Experimentally, Ag8SnSe6 (Pmn21) has a volume of 22.80 Å³/atom (diffraction). With PBE, we obtain for orthorhombic Ag8SnSe6 a mean atomic volume of 24 A^3/atom. As measured, Rb1 S2 Y1 (R-3m) has a band gap of 4.04 eV (doped, band edge in photoluminescence excitation). With GW (G₀W₀@PBE), we obtain for Rb1 S2 Y1 [R-3m] a theoretical energy gap of 3.9 eV.